{"formula": "Pb₃Si₄", "sg": "No. 166", "case": "lattice fixed to that of Sn₃Si₄", "xc": "GGA-PBEsol", "theoretical band gap [eV]": 0.00}
{"formula": "Zr₂SiN", "sg": "No. 166", "xc": "MS0", "theoretical band gap [eV]": 0.00}
{"formula": "MgZn₄O₅", "sg": "No. 82", "xc": "HSE", "theoretical band gap [eV]": 2.93, "lab value": "Mg0.2Zn0.8O (wurtzite, P63mc): band gap = 3.58 eV (film, 300 K, UV-Vis transmittance and reflectance)"}
{"formula": "TaNbO₂Br₄I₂", "sg": "No. 8", "case": "uniaxial [001] strain of +1.6%", "xc": "rVV10", "theoretical band gap [eV]": 0.88}
{"formula": "LaCuAl₃", "sg": "No. 42", "xc": "HISS", "theoretical band gap [eV]": 0.00}
{"formula": "BGa₂As₂Sb", "sg": "No. 156", "xc": "PBEsol0", "theoretical band gap [eV]": 2.01}
{"formula": "In₂ZrBr₆", "sg": "No. 164", "xc": "HSE", "theoretical band gap [eV]": 2.87}
{"formula": "MgZnP", "sg": "No. 12", "xc": "HSE", "theoretical band gap [eV]": 0.43}
{"formula": "Ti₂AlN", "sg": "No. 160", "xc": "PBEsol+DMFT", "theoretical band gap [eV]": 0.00, "lab value": "Ti2AlN (MAX phase, P63/mmc): band gap = 0 eV (a metal, no gap)"}
{"formula": "Ti₃S₄Te₂", "sg": "No. 164", "xc": "N12", "theoretical band gap [eV]": 0.00}
{"formula": "GaCl2I", "sg": "P-1", "case": "at 1 GPa", "xc": "LDA", "theoretical band gap [eV]": 2.93}
{"formula": "AuBO₂", "sg": "No. 15", "xc": "PBEsol0", "theoretical band gap [eV]": 3.77}
{"formula": "ZnTe", "sg": "No. 181", "case": "uniaxial [0001] strain of +0.75%", "xc": "HSE", "theoretical band gap [eV]": 1.33, "lab value": "unstrained ZnTe (zincblende, F-43m): band gap = 2.28 eV (300 K)"}
{"formula": "Mg₂BeCd₃Te₆", "sg": "No. 156", "xc": "HSE", "theoretical band gap [eV]": 1.98}
{"formula": "Sn2HfGeN4", "sg": "Cm", "xc": "CAM-B3LYP", "theoretical band gap [eV]": 4.64}
{"formula": "La₂Sc₄InGa₅", "sg": "No. 139", "xc": "WC", "theoretical band gap [eV]": 0.00}